Computed values

Q: What does r²SCAN give for a neutral Al-on-Pd antisite (11-fold site) in HfPd5Al (P4/mmm) (56-atom cell)?
A: The mean radial displacement of the defect's first coordination shell (positive outward) is -0.017 Å and the maximum host-atom displacement Δr_max is 0.197 Å.

Task: estimate the GGA-PBEsol result for Au7Cd2Ga2 (C2/m).
Answer: mean interatomic distance between cadmium and its 8 nearest neighbouring atoms 2.944 Å

Task: estimate the HISS result for Al3 Co1 Rh1 Ru1 (P3m1).
Answer: mean density of states in a window of roughly ±0.4 eV centred on EF 0.164 states/eV per atom

Task: estimate the r²SCAN result for Al1 Ga2 N3 Zr6 (C2/m).
Answer: transverse elastic wave velocity in the polycrystal 3.618 km/s and Debye temperature from elastic wave velocities 473.5 K

Q: What does HSE give for neutral interstitial Sr (Sr_{i}) in O1 Sb2 Sr2 Zn2 (P6_3/mmc) (42-atom cell, from the pure elements) (remark: doubtful: it includes the strain energy of another functional's geometry)?
A: The formation enthalpy is 2.48 eV.

Task: estimate the HSE result for Se substituting for P in MnFe4B2P (Fmmm) (1 in 4) (remark: doubtful: it includes the strain energy of another functional's geometry).
Answer: substitution energy E_sub 1.86 eV

Q: What does vdW-DF-C09 give for tetragonal LaVO4 (I4_1/amd)?
A: The theoretical widest band gap in the vicinity of the Fermi level is 3.134 eV and the theoretical HOMO-LUMO energy gap ΔEHL is 3.134 eV.
In the lab, LaVO4 (monoclinic monazite, P21/c) shows a band gap of 3.5 eV (powder).

Q: What does HISS+SOC give for the Bi6 Ca8 Sr1(0001) surface (R-3) (14.5 Å film)?
A: The E_vac − E_VBM is 3.46 eV.

Task: estimate the HSE result for neutral Ni on the Pt site (Ni_{Pt}) (next to 7 Al and 1 Ni) in Al7 Cu1 Ni1 Pt3 (Amm2) (24-atom cell).
Answer: mean density of states in a window of roughly ±0.4 eV centred on EF 0.291 states/eV per atom

Q: What does TPSSh give for O2 Si1 (P6_222)?
A: The theoretical bandgap is 7.08 eV.
Measurements on O2 Si1 (phase not stated) find a band gap of 9.0 eV (300 K).

Task: estimate the r²SCAN result for Ir2 Se2 Te4 V1 (Cm).
Answer: mean interatomic distance between tellurium and its 3 nearest neighbouring atoms 2.654 Å and mean interatomic distance between selenium and its 3 nearest neighbouring atoms 2.576 Å

Task: estimate the HSE result for Ag1 Pt1 Y2 (P4/mmm) (remark: doubtful).
Answer: mean density of states in a window of roughly ±0.2 eV centred on EF 0.614 states/eV per atom

Task: estimate the SCAN result for beta-TeO3.
Answer: E_onset (α = 10 μm⁻¹) 3.016 eV, power reflection coefficient at 589 nm 16.28 %, real refractive index (589 nm) 2.353, imaginary part of the refractive index at 589 nm 0.018, real refractive index (193 nm) 1.755 and imaginary part of the refractive index at 193 nm 0.575

Q: What does HSE give for a neutral vacancy on the S sublattice (V_{S}) (site 3 of 3) in Be1 Cr1 S7 Y3 (P6_3) (24-atom cell) (remark: not the ground state)?
A: The theoretical HOMO-LUMO energy gap ΔEHL is 1.498 eV, the total spin magnetic moment of the cell is 8 Bohr magnetons and the max. atomic spin moment ms is 3.600 Bohr magnetons.

Task: estimate the SCAN+rVV10 result for the N2 Ti1 V2 W1(100) surface (Imm2) (7.9 Å film).
Answer: work function φ 3.80 eV

Task: estimate the HSE result for Mn1 O6 Sr2 Zr1 (Fm-3m) (remark: not the ground state).
Answer: magnetization M 0.30 μB/atom